Calculated properties

Task: estimate the r2SCAN result for tetragonal AlInP₂ (space group P4/mmm).
Answer: density of states within about 0.2 eV of the Fermi energy 0.474 states/eV per atom

Q: What does PBEsol give for Ru2NiAl3 (space group Cmmm) (+1.5% biaxial strain in the (001) plane) (remark: doubtful: the average over energy may be far from the value at the Fermi level itself, and can even change the other way)?
A: The density of states within about 0.2 eV of the Fermi energy is 0.294 states/eV per atom.

Task: estimate the PBE result for BaCo2As2 (space group I4/mmm) (+3% biaxial strain in the (001) plane).
Answer: density of states within about 0.2 eV of the Fermi energy 0.700 states/eV per atom, DOS spin polarization near EF 29.18 % and maximum local spin moment 0.500 μ_B

Task: estimate the PBE+rVV10L result for tetragonal Ta₃W₂Pt₅ (space group P4/mmm) (-2.25% biaxial strain in the (001) plane, other dimensions held).
Answer: density of states within about 0.2 eV of the Fermi energy 0.681 states/eV per atom, elastic strain energy 33.65 meV/atom and average in-plane normal stress (+ tensile, − compressive) -15.66 GPa

Q: What does LDA give for trigonal AuCuSn₂ (space group P-3m1) (remark: doubtful: the k-mesh, or the interpolation on it, may be too coarse)?
A: The density of states within about 0.2 eV of the Fermi energy is 0.342 states/eV per atom and the mean Fermi speed is 10.95 10⁵ m/s.

Q: What does revTPSS give for epsilon-TaN (space group P-62m) (-2% biaxial strain in the (0001) plane)?
A: The density of states within about 0.2 eV of the Fermi energy is 0.092 states/eV per atom, the elastic strain energy is 20.00 meV/atom and the average in-plane normal stress (+ tensile, − compressive) is -14.29 GPa.

Q: What does PBE give for MnRu3Pt2Pd2 (space group Pmmm) (remark: not the ground state)?
A: The density of states within about 0.2 eV of the Fermi energy is 1.204 states/eV per atom, the DOS spin polarization near EF is 21.35 % and the maximum local spin moment is 2.108 μ_B.

Q: What does PBEsol give for WMoN2 (space group P-3m1)?
A: The density of states within about 0.2 eV of the Fermi energy is 0.435 states/eV per atom and the mean Fermi speed is 7.402 10⁵ m/s.

Task: estimate the LDA result for monoclinic FeTi₂S₄ (space group C2/m) (+2% biaxial strain in the (001) plane) (remark: doubtful: the average over energy may be far from the value at the Fermi level itself, and can even change the other way).
Answer: density of states within about 0.2 eV of the Fermi energy 0.534 states/eV per atom

Task: estimate the LAK result for rhombohedral VTaCSi (space group R3m).
Answer: density of states within about 0.2 eV of the Fermi energy 0.869 states/eV per atom and mean Fermi speed 3.602 10⁵ m/s

Task: estimate the PBE result for rhombohedral CoZnTe₂ (space group R3m) (+1.5% uniaxial strain along [1-100]).
Answer: density of states within about 0.2 eV of the Fermi energy 0.510 states/eV per atom, mean Fermi speed 3.627 10⁵ m/s, DOS spin polarization near EF -9.15 % and maximum local spin moment 1.740 μ_B

Task: estimate the PBEsol result for cubic perovskite BaRuO3 (space group Pm-3m) (-1% uniaxial strain along [111]) (remark: doubtful).
Answer: density of states within about 0.2 eV of the Fermi energy 0.712 states/eV per atom and maximum local spin moment 0.578 μ_B

Task: estimate the PBE result for hexagonal AgNiZn (space group P-62m).
Answer: density of states within about 0.2 eV of the Fermi energy 0.427 states/eV per atom

Task: estimate the PBEsol result for MnFe2Pd3 (space group Pmmm).
Answer: density of states within about 0.2 eV of the Fermi energy 0.617 states/eV per atom, DOS spin polarization near EF -54.03 % and maximum local spin moment 3.571 μ_B

Q: What does PBEsol give for hexagonal Mn₃Sn (space group P6₃/mmc) (remark: doubtful)?
A: The density of states within about 0.2 eV of the Fermi energy is 0.959 states/eV per atom and the DOS spin polarization near EF is 17.29 %.

Task: estimate the LDA result for CsCl-type FeAl (at 7.5 GPa).
Answer: density of states within about 0.2 eV of the Fermi energy 1.020 states/eV per atom, mean Fermi speed 3.381 10⁵ m/s, DOS spin polarization near EF -71.75 % and maximum local spin moment 0.773 μ_B
As measured, FeAl (Pm-3m) at ambient pressure has an ordered moment of 0 μB (for Fe).